formula & space group & functional & theoretical electronic band gap [eV] & measured \\
\hline
hexagonal Co$_{6}$MgP$_{4}$ & No. 187 & r2SCAN & 0.0 & - \\
tetragonal BaMoO$_{4}$ & - & DD-r2SCANH with spin-orbit coupling & 7.0 & optical gap 4.43 eV (at an unstated temperature, by optical absorption, on a single crystal) \\